First-principles data

Ru5Rh (space group C2/m) by DFT-r2SCAN → calculated E_gap 0.00 eV
Ba4O3 (space group R-3m), at 1 GPa by optB88-vdW → calculated E_gap 0.00 eV
C5H7Br2N5 (space group Pnma) by sX-LDA → calculated E_gap 3.32 eV
Ne (space group Fm-3m) by HSE06+D3 → calculated E_gap 14.71 eV; vs experimental value: Ne (Fm-3m): band gap = 21.58 eV (at an unstated temperature, by optical transmission, on a film)
PdAl2F8 (space group C2/m) by DFT-HSE06 (remark: doubtful: a missing or small moment may come from starting with too little spin, or none) → calculated E_gap 2.25 eV
RbLiH2Br2Cl2 (space group P1) by vdW-DF-C09 → calculated E_gap 4.41 eV
LiSiNO (space group Pmmn) by PBE0-1/3 → calculated E_gap 7.12 eV
In2AlGa3Se6 (space group P1), ordered Cm structure by TASK → calculated E_gap 2.02 eV
α′-Ag3In (space group Pm-3m), ε_[111] = +1.2%, uniaxial by DFT-HSE06 → calculated E_gap 0.00 eV
Co6PtPd (space group Cm) by DFT-HSE06 → calculated E_gap 0.00 eV
Rb4NiO4 (space group C2/m) by DFT-HSE06 → calculated E_gap 1.43 eV
Mn2Pd3Ag4Au2 (space group C2/m), spin-unpolarized by DFT-HSE06 (remark: doubtful: it relaxed to a cell whose proportions differ from the given one's by over 8%) → calculated E_gap 0.00 eV
LiMg2AlSe4 (space group I-4) by HSE12+SOC → calculated E_gap 3.85 eV
Y2PdCu3Ga4 (space group P-4m2) by r2SCAN+rVV10 → calculated E_gap 0.00 eV
V4CrMn (space group P4/mmm), ε_biax = -1.2% in the (100) plane by DFT-HSE06 → calculated E_gap 0.00 eV
InAl2Ga2Sb3As2 (space group Cm) by DFT-HSE06 → calculated E_gap 0.64 eV